DFT results

YAB (yttrium aluminum borate); r2SCAN+D4; rigidity modulus μ of the isotropic aggregate 92.6 GPa; tensile modulus (isotropic) 242 GPa; effective isotropic Poisson ratio 0.306; elastic modulus C11 424 GPa; elastic modulus C12 215 GPa; elastic modulus C13 100 GPa; vs measured: C11 404.7 GPa (295 K, ultrasonic pulse-echo), C12 211.4 GPa (295 K, ultrasonic pulse-echo), C13 97.5 GPa (295 K, ultrasonic pulse-echo)
tetragonal holmium vanadate (I41/amd); rev-vdW-DF2; rigidity modulus μ of the isotropic aggregate 52.9 GPa; tensile modulus (isotropic) 141 GPa; effective isotropic Poisson ratio 0.333; elastic modulus C11 258 GPa; elastic modulus C12 50.9 GPa; elastic modulus C13 86.6 GPa; vs measured: C11 246.4 GPa
monoclinic indium orthoniobate (P2/c); DFT-PBEsol; rigidity modulus μ of the isotropic aggregate 64.1 GPa; tensile modulus (isotropic) 171 GPa; effective isotropic Poisson ratio 0.336; elastic modulus C11 253 GPa; elastic modulus C12 147 GPa; elastic modulus C13 146 GPa
chalcopyrite zinc tin diarsenide; BLYP; rigidity modulus μ of the isotropic aggregate 28.4 GPa; tensile modulus (isotropic) 70.1 GPa; effective isotropic Poisson ratio 0.232; elastic modulus C11 69.4 GPa; elastic modulus C12 30.5 GPa; elastic modulus C13 30.4 GPa; vs measured: Young's modulus 97.7 GPa
orthorhombic CeRhAs (Pnma); DFT-PBEsol; rigidity modulus μ of the isotropic aggregate 34.3 GPa; tensile modulus (isotropic) 92.4 GPa; effective isotropic Poisson ratio 0.347; elastic modulus C11 77.8 GPa; elastic modulus C12 73.1 GPa; elastic modulus C13 101 GPa
coloradoite (mercuric telluride); DFT-PBEsol; rigidity modulus μ of the isotropic aggregate 14.2 GPa; tensile modulus (isotropic) 38.4 GPa; effective isotropic Poisson ratio 0.348; elastic modulus C11 52.6 GPa; elastic modulus C12 36.8 GPa; elastic modulus C13 36.8 GPa; vs measured: shear modulus 14.7 GPa, Young's modulus 39.4 GPa (290 K, Hill average from single-crystal stiffnesses), Poisson's ratio 0.344 (isotropic average of measured elastic constants), C11 53.61 GPa (single crystal, 298 K), C12 38.1 GPa (zincblende, 290 K)
half-Heusler titanium nickel stannide (F-43m); DFT (r2SCAN); rigidity modulus μ of the isotropic aggregate 76.5 GPa; tensile modulus (isotropic) 194 GPa; effective isotropic Poisson ratio 0.265; elastic modulus C11 247 GPa; elastic modulus C12 82.5 GPa; elastic modulus C13 82.5 GPa; vs measured: shear modulus 67.5 GPa (half-Heusler, isotropic polycrystal, printed as c44, RUS), Young's modulus 171.6 GPa (half-Heusler, polycrystal, RUS), Poisson's ratio 0.271 (half-Heusler, polycrystal, RUS)
LiCrGe2O6 pyroxene; vdW-DF3-opt2; rigidity modulus μ of the isotropic aggregate 57.5 GPa; tensile modulus (isotropic) 146 GPa; effective isotropic Poisson ratio 0.272; elastic modulus C11 191 GPa; elastic modulus C12 84.3 GPa; elastic modulus C13 71.6 GPa
SmAlO3 (Pnma); DFT (LDA); rigidity modulus μ of the isotropic aggregate 123 GPa; tensile modulus (isotropic) 308 GPa; effective isotropic Poisson ratio 0.251; elastic modulus C11 312 GPa; elastic modulus C12 108 GPa; elastic modulus C13 132 GPa; vs measured: shear modulus 123 GPa (perovskite, isotropic aggregate value)
hcp Sc (P63/mmc); r2SCAN+D3; rigidity modulus μ of the isotropic aggregate 38.4 GPa; tensile modulus (isotropic) 94.5 GPa; effective isotropic Poisson ratio 0.232; elastic modulus C11 112 GPa; elastic modulus C12 45.0 GPa; elastic modulus C13 21.5 GPa; vs measured: shear modulus 28.8 GPa (296 K, low reliability), Young's modulus 75.2 GPa (298 K), Poisson's ratio 0.269, C11 98.1 GPa (α, close-packed hexagonal, single crystal, 300 K), C12 39.7 GPa (295 K, measured values compiled by Hearmon), C13 29.4 GPa (single crystal)
monticellite (calcium magnesium orthosilicate); DFT (LDA); rigidity modulus μ of the isotropic aggregate 60.0 GPa; tensile modulus (isotropic) 154 GPa; effective isotropic Poisson ratio 0.283; elastic modulus C11 163 GPa; elastic modulus C12 86.2 GPa; elastic modulus C13 68.9 GPa; vs measured: shear modulus 55.2 GPa (monticellite (olivine), single crystal, 298 K, isotropic average)
orthorhombic caesium thiocyanate (Pnma); optB88-vdW; rigidity modulus μ of the isotropic aggregate 5.66 GPa; tensile modulus (isotropic) 15.2 GPa; effective isotropic Poisson ratio 0.344; elastic modulus C11 21.5 GPa; elastic modulus C12 8.4 GPa; elastic modulus C13 17.9 GPa
cubic cerium(IV) oxide; PBE0; rigidity modulus μ of the isotropic aggregate 82.8 GPa; tensile modulus (isotropic) 219 GPa; effective isotropic Poisson ratio 0.325; elastic modulus C11 403 GPa; elastic modulus C12 112 GPa; elastic modulus C13 112 GPa; vs measured: shear modulus 82.7 GPa (cubic fluorite, ceramic, ultrasonic shear sound speed and XRD density), Young's modulus 200 GPa (ceramic, 297 K), Poisson's ratio 0.3 (fluorite, 298 K), C11 403 GPa (fluorite, single crystal, 298 K), C12 105 GPa (Brillouin scattering)
griceite (lithium fluoride); vdW-DF3-opt2; rigidity modulus μ of the isotropic aggregate 53.8 GPa; tensile modulus (isotropic) 130 GPa; effective isotropic Poisson ratio 0.204; elastic modulus C11 129 GPa; elastic modulus C12 45.1 GPa; elastic modulus C13 45.1 GPa; vs measured: shear modulus 48.9 GPa (298 K, Hill average of single-crystal elastic constants, ultrasonic), Young's modulus 116 GPa (cubic, polycrystal, 293 K, isotropic average from single-crystal data), Poisson's ratio 0.225, C11 108.6 GPa (300 K, ultrasonic pulse-echo), C12 46 GPa (cubic, single crystal, 298 K)
α-moly disilicide; AM05; rigidity modulus μ of the isotropic aggregate 195 GPa; tensile modulus (isotropic) 455 GPa; effective isotropic Poisson ratio 0.165; elastic modulus C11 423 GPa; elastic modulus C12 130 GPa; elastic modulus C13 99.5 GPa; vs measured: shear modulus 164.8 GPa (tetragonal, about 95% dense, 5.991 g/cc), Young's modulus 388.6 GPa (tetragonal, sample density 6.041 g/cm3, about 97% dense), Poisson's ratio 0.17 (ceramic), C11 417 GPa, C12 104.2 GPa, C13 83.8 GPa
hexagonal Ce7Ni3 (P63mc); BLYP; rigidity modulus μ of the isotropic aggregate 16.6 GPa; tensile modulus (isotropic) 42.7 GPa; effective isotropic Poisson ratio 0.287; elastic modulus C11 55.7 GPa; elastic modulus C12 24.6 GPa; elastic modulus C13 20.2 GPa
CoS2 (Pa-3); HSEsol; rigidity modulus μ of the isotropic aggregate 86.2 GPa; tensile modulus (isotropic) 203 GPa; effective isotropic Poisson ratio 0.175
chalcopyrite ZnSnP2 (I-42d); LAK; rigidity modulus μ of the isotropic aggregate 43.7 GPa; tensile modulus (isotropic) 108 GPa; effective isotropic Poisson ratio 0.240; elastic modulus C11 107 GPa; elastic modulus C12 50.8 GPa; elastic modulus C13 49.2 GPa
galaxite (manganese aluminum oxide); optB86b-vdW; rigidity modulus μ of the isotropic aggregate 75.4 GPa; tensile modulus (isotropic) 199 GPa; effective isotropic Poisson ratio 0.323; elastic modulus C11 262 GPa; elastic modulus C12 150 GPa; elastic modulus C13 150 GPa; vs measured: shear modulus 88.7 GPa (single crystal, Brillouin scattering), C11 271.3 GPa (single crystal, Brillouin scattering), C12 164.8 GPa (single crystal, Brillouin scattering)
hcp titanium; revPBE; rigidity modulus μ of the isotropic aggregate 47.9 GPa; tensile modulus (isotropic) 125 GPa; effective isotropic Poisson ratio 0.306; elastic modulus C11 172 GPa; elastic modulus C12 77.1 GPa; elastic modulus C13 71.0 GPa; vs measured: shear modulus 44 GPa, Young's modulus 110 GPa (annealed), Poisson's ratio 0.321 (hcp), C11 162.4 GPa (hcp, single crystal, 298 K), C12 90 GPa (single crystal), C13 69 GPa (hcp)
uvarovite (Ca3Cr2Si3O12); SCAN; rigidity modulus μ of the isotropic aggregate 97.1 GPa; tensile modulus (isotropic) 243 GPa; effective isotropic Poisson ratio 0.253; elastic modulus C11 316 GPa; elastic modulus C12 88.4 GPa; elastic modulus C13 88.4 GPa; vs measured: shear modulus 92 GPa (uvarovite garnet), C11 304 GPa (uvarovite, garnet, single crystal, 298 K), C12 91 GPa (uvarovite, garnet, single crystal, 298 K)
CsCl-type LaAg (Pm-3m); rev-vdW-DF2; rigidity modulus μ of the isotropic aggregate 15.5 GPa; tensile modulus (isotropic) 42.4 GPa; effective isotropic Poisson ratio 0.373; elastic modulus C11 67.1 GPa; elastic modulus C12 50.3 GPa; elastic modulus C13 50.3 GPa; vs measured: C11 60.3 GPa (270 K, elastic constant measurement), C12 43.2 GPa (270 K, elastic constant measurement)
FeV2O4 (Fd-3m); DFT-PBE; rigidity modulus μ of the isotropic aggregate 42.8 GPa; tensile modulus (isotropic) 119 GPa; effective isotropic Poisson ratio 0.391; elastic modulus C11 227 GPa; elastic modulus C12 161 GPa; elastic modulus C13 161 GPa
andradite (Ca3Fe2Si3O12); PBE0; rigidity modulus μ of the isotropic aggregate 87.8 GPa; tensile modulus (isotropic) 221 GPa; effective isotropic Poisson ratio 0.260; elastic modulus C11 282 GPa; elastic modulus C12 89.6 GPa; elastic modulus C13 89.6 GPa; vs measured: shear modulus 90 GPa (andradite garnet), C11 289 GPa (andradite, garnet, single crystal, 298 K, 96 mol% andradite), C12 92 GPa (andradite, garnet, single crystal, 298 K, 96 mol% andradite)
orthorhombic perovskite neodymium scandium oxide; BLYP; rigidity modulus μ of the isotropic aggregate 78.1 GPa; tensile modulus (isotropic) 200 GPa; effective isotropic Poisson ratio 0.278; elastic modulus C11 260 GPa; elastic modulus C12 102 GPa; elastic modulus C13 107 GPa
Zr2SnC MAX phase (P63/mmc); r2SCANh; rigidity modulus μ of the isotropic aggregate 87.3 GPa; tensile modulus (isotropic) 216 GPa; effective isotropic Poisson ratio 0.239; elastic modulus C11 242 GPa; elastic modulus C12 70.5 GPa; elastic modulus C13 93.9 GPa; vs measured: Young's modulus 178 GPa (211 MAX phase)
Li (Im-3m); revPBE; rigidity modulus μ of the isotropic aggregate 4.52 GPa; tensile modulus (isotropic) 12.1 GPa; effective isotropic Poisson ratio 0.344; elastic modulus C11 14.2 GPa; elastic modulus C12 12.4 GPa; elastic modulus C13 12.4 GPa; vs measured: shear modulus 4.4 GPa (Voigt-Reuss-Hill average of measured elastic constants), Young's modulus 11.5 GPa (bcc), Poisson's ratio 0.362, C11 13.5 GPa (cubic, single crystal, 298 K, adiabatic), C12 11.3 GPa (single crystal, 298 K)
A15 trichromium silicide; hybrid DFT (HSE06); rigidity modulus μ of the isotropic aggregate 71.2 GPa; tensile modulus (isotropic) 171 GPa; effective isotropic Poisson ratio 0.205; vs measured: shear modulus 137 GPa, Young's modulus 351 GPa, Poisson's ratio 0.286
rock-salt potassium fluoride; PBE+D3; rigidity modulus μ of the isotropic aggregate 17.9 GPa; tensile modulus (isotropic) 45.2 GPa; effective isotropic Poisson ratio 0.267; elastic modulus C11 70.5 GPa; elastic modulus C12 13.4 GPa; elastic modulus C13 13.4 GPa; vs measured: shear modulus 16.4 GPa (single crystal, Voigt-Reuss-Hill average of single-crystal constants), Young's modulus 41 GPa, Poisson's ratio 0.274 (298 K), C11 65.6 GPa (NaCl structure, single crystal, 298 K, adiabatic, ultrasonic), C12 14.6 GPa (single crystal, 300 K)
antigorite (Mg48Si34O85(OH)62); BLYP; rigidity modulus μ of the isotropic aggregate 35.6 GPa; tensile modulus (isotropic) 87.9 GPa; effective isotropic Poisson ratio 0.233; elastic modulus C11 55.0 GPa; elastic modulus C12 9.0 GPa; elastic modulus C13 11.4 GPa
β-sulfate of potash; r2SCANh; rigidity modulus μ of the isotropic aggregate 18.7 GPa; tensile modulus (isotropic) 47.5 GPa; effective isotropic Poisson ratio 0.272; elastic modulus C11 63.7 GPa; elastic modulus C12 23.7 GPa; elastic modulus C13 22.1 GPa; vs measured: shear modulus 17.4 GPa, Young's modulus 44.1 GPa, Poisson's ratio 0.27
delafossite CoPdO2 (R-3m); optB86b-vdW; rigidity modulus μ of the isotropic aggregate 88.1 GPa; tensile modulus (isotropic) 233 GPa; effective isotropic Poisson ratio 0.322; elastic modulus C11 324 GPa; elastic modulus C12 128 GPa; elastic modulus C13 141 GPa